Simulation summary

Within r2SCAN+U, In11VW12O48 [Cmmm, no. 65] is found to have a bulk modulus K of 216 GPa.

Within r2SCAN meta-GGA, AuAs2 [C2/c] is found to have a bulk modulus K of 70 GPa.

Pb16PdTi15O48 [I4mm, no. 107] was studied in r2SCAN meta-GGA, where its modulus of elasticity in shear equals 46 GPa and its elastic modulus (E) equals 115 GPa.

A neutral missing nitrogen atom (v_N) in Hf2GaN [P63/mmc, no. 194] (N-rich limit) was studied in r2SCAN meta-GGA, where its formation energy equals 4.6 eV.

Within r2SCAN+U, Sr2VO4 [P-1, no. 2] is found to have a cell volume per atom of 13 Å³ per atom. In the lab, Sr2VO4 (I4/mmm) shows a volume of 13.22 Å³/atom (diffraction).

Within RPBE, the (0001) surface of CrNb4S8 [P63/mmc] (slab: large) is found to have an OH adsorption energy using the revised PBE functional of Hammer, Hansen and Nørskov of -0.621 eV.

ScNiSn [Pnma, no. 62] was studied in r2SCAN meta-GGA, where its density equals 6.85 g/cc, its ΔE vs. competing phases equals -1 meV atom⁻¹, its cohesive energy per atom equals 4.60 eV atom⁻¹ and its DOS at the Fermi level equals 0.45 per eV per atom.

Ta5AuS [F-43m, no. 216] was studied in r2SCAN meta-GGA, where its E_form equals -0.4 eV atom⁻¹.

Within r2SCAN meta-GGA, Sr2Pd6As [C2/m, no. 12] is found to have a modulus of elasticity in shear of 29 GPa and an elastic modulus (E) of 81 GPa.

Within r2SCAN+rVV10, AgSeO3 [C2/m, no. 12] is found to have an exfoliation energy of 20.6 meV/Å^2.

cubic PbTiO3 [Pm-3m] was studied in B3LYP, where its calculated minimum direct band gap equals 3.16 eV, its density equals 8.10 g/cc and its ΔE vs. competing phases equals 85 meV atom⁻¹. When PbTiO3 (P4mm) is measured, the density is 7.9 g/cm³ (single crystal).

Within a hydrogen-like model (on r2SCAN's band mass), phosphorus substituting for sulfur (P_S) in Cu2In2SeS3 [C2, no. 5] (remark: a hydrogen-like estimate) is found to have an acceptor energy level E_A measured from the top of the valence band of 0.05 eV and an ionisation energy of the defect's deepest level with respect to the closer band edge of 0.05 eV.

Within r2SCAN meta-GGA, the ScGa15Al16As32 (110) surface [I-42m, no. 121] is found to have a surface energy of 0.8 J m⁻².

NaCaFeReO6 [P21, no. 4] was studied in r2SCAN meta-GGA, where its E_form equals -2.2 eV atom⁻¹.

Within the study of a defect in HSE06 (with r2SCAN+rVV10's lattice and size correction), Sb on Ge's site in beta-GeS2 [P21/c] is found to have a HSE06 donor ionization energy of 1.73 eV, a HSE06 defect acceptor level above the VBM of 2.24 eV and a distance of the deepest charge transition level from the closer band edge, calculated with HSE06 of 1.73 eV.

Within r2SCAN meta-GGA, TlAg7Al8S16 [I-4, no. 82] is found to have a cell volume per atom of 22 Å³ per atom.